DFT results

vdW-DF3-opt2 predicts that HfTe$_2$ in P$\bar{3}$m1, No. 164 has a magnetic moment per atom of 0.00 μB per atom.
r²SCAN+U gives LaMo$_2$O$_6$ in P2$_1$, No. 4 a magnetic moment per atom of 0.00 μB per atom.
r²SCAN predicts that CsNa$_6$Hg$_4$ in P$\bar{6}$m2, No. 187 has a magnetic moment per atom of 0.00 μB per atom.
HSE06 gives In$_3$AlO$_6$ in Ia$\bar{3}$, No. 206 a magnetic moment per atom of 0.00 μB per atom.
r²SCAN gives Sc2PtGe in Fm-3m a magnetic moment per atom of 0.00 μB per atom.
r²SCAN predicts that La$_2$ZnFeO$_6$ in R$\bar{3}$, No. 148 (remark: the magnetic order is undecided) has a magnetic moment per atom of 0.00 μB per atom.
r²SCAN+U gives Lu$_2$NiMnO$_6$ in P2$_1$/c, No. 14 a magnetic moment per atom of 0.50 μB per atom. Measurements on it find a saturation moment per atom of 0.52 μB (2.5 K, magnetometry).
r²SCAN+rVV10 predicts that trigonal ZrMo$_2$O$_8$ in P$\bar{3}$1c, No. 163 has a magnetic moment per atom of 0.00 μB per atom.
r²SCAN gives Ca5PN5 in Pbcm a magnetic moment per atom of 0.00 μB per atom.
PBEsol predicts that La$_5$InTe$_4$ in I4/m, No. 87 has a magnetic moment per atom of 0.00 μB per atom.
r²SCAN gives Hf$_3$NiN in Cmcm, No. 63 a magnetic moment per atom of 0.00 μB per atom.
r²SCAN predicts that TiCu$_5$ in P$\bar{6}$2m, No. 189 has a magnetic moment per atom of 0.00 μB per atom.
HSE06 predicts that BaNb$_2$O$_6$ in Pbam, No. 55 has a magnetic moment per atom of 0.00 μB per atom.
r²SCAN+rVV10 gives Bi$_4$P$_3$S in Pm, No. 6 a magnetic moment per atom of 0.00 μB per atom.
r²SCAN predicts that Ni$_3$(PO$_4$)(P$_2$O$_7$) in P2$_1$/c, No. 14 has a magnetic moment per atom of 0.00 μB per atom.
r²SCAN predicts that CoPtAl in Cmcm has a magnetic moment per atom of 0.00 μB per atom.
HSEsol gives Ag$_2$S$_3$ in Fdd2, No. 43 a magnetic moment per atom of 0.00 μB per atom.
r²SCAN predicts that Lu$_5$Si$_3$ in P6$_3$/mcm, No. 193 has a magnetic moment per atom of 0.00 μB per atom.
PBEsol predicts that TiW$_3$P$_4$ in Pm, No. 6 has a magnetic moment per atom of 0.00 μB per atom.
r²SCAN predicts that Sr$_3$YIr$_8$ in P$\bar{4}$m2, No. 115 has a magnetic moment per atom of 0.00 μB per atom.
r²SCAN predicts that Ca$_3$Pt$_7$B$_2$ in R$\bar{3}$m, No. 166 has a magnetic moment per atom of 0.00 μB per atom.
r²SCAN gives K$_2$GeSi$_6$O$_{15}$ in Cc, No. 9 a magnetic moment per atom of 0.00 μB per atom.
r²SCAN predicts that Zr$_3$Ge in P4$_2$/n, No. 86 has a magnetic moment per atom of 0.00 μB per atom.
r²SCAN+rVV10 predicts that Al$_3$Se$_4$ in P$\bar{4}$3m, No. 215 has a magnetic moment per atom of 0.00 μB per atom.